crystal & symmetry & case & functional & result & lab value \\
\hline
chalcopyrite zinc silicon phosphide & I4̄2d & - & HSE06 & HSE06 bulk modulus 92.2 GPa; shear modulus (HSE06) 58 GPa; Young's modulus E from the HSE06 hybrid functional 143 GPa & bulk modulus 97.5 GPa (powder) \\
iron germanide Fe₁₃Ge₂ & C2/m & (401) surface & r2SCAN & surface energy per unit area 2.20 J m-2 & - \\
tetraarsenic tetrasulfide (As₄S₄) & C2/c & - & an optimally tuned hybrid (PBE-based) & tuned SR EXX fraction 26.4 %; Wannier spread Ω of the orbital used for tuning 1.98 Å² & - \\
Ag2BeSnSe4 & I-42m & - & r2SCAN+rVV10 & E_f -0.40 eV per atom & - \\
Mn₅FeCo₄ intermetallic & P4/mmm & - & r2SCAN & mean atomic volume 11.9 Å³/atom & - \\
manganese carbide Mn₃C₂ & R3̄c & - & PBEsol+DMFT at 600 K with a fixed double counting, paramagnetic & DMFT gap in the paramagnetic phase 0.0 eV; m*/m_band (DMFT) 3.02; Sommerfeld coefficient γ per formula unit from DMFT 62.2 mJ/(mol K²); maximum instantaneous local moment along a single axis (DMFT) 2.34 Bohr magnetons; max. long-lived local moment mz (DMFT, PM phase) 1.38 Bohr magnetons & - \\
calcium rhodium boride Ca₂Rh₅B₄ & Fmmm & - & r2SCAN & E_f -0.69 eV per atom & - \\
yttrium nickelate (YNiO₃) & Pnma & - & r2SCAN+Gutzwiller & ratio of the Gutzwiller effective mass to the band mass 1.21 & - \\
Si2Se & Cmcm & - & rev-vdW-DF2 & calculated energy band gap 0.00 eV & - \\
AgIn5S8 & Pmma & no spin & r2SCAN & calculated density 4.82 g/cm3; cohesion energy 3.48 eV per atom & Ag0.5In2.5S4 (alloy, spinel, Fd-3m): density 4.92 g/cm³ (X-ray density) \\
In₅As₃S₃ & Cm & - & r2SCAN+rVV10 & incompressibility 39 GPa & - \\
marokite-type trimanganese tetraoxide & - & - & PBEsol+DMFT at 600 K, paramagnetic & maximum instantaneous local moment along a single axis (DMFT) 4.85 Bohr magnetons; max. long-lived local moment mz (DMFT, PM phase) 4.83 Bohr magnetons; DMFT gap in the paramagnetic phase 2.0 eV & - \\